hybrid DFT (HSE06) run on trigonal NaCuSnSe2 (No. 156) finished: average volume per atom = 24 Å³ per atom
DFT (r2SCAN) run on rhombohedral Ca3Ni7B2 (No. 166) finished: average volume per atom = 13 Å³ per atom; vs measured: volume = 13.71 Å³/atom (diffraction)
vdW-DF3-opt2 run on TlAuS (Cmcm) finished: average volume per atom = 27 Å³ per atom
PBE+U run on CoMnMoO6 (P-421m) finished: average volume per atom = 11 Å³ per atom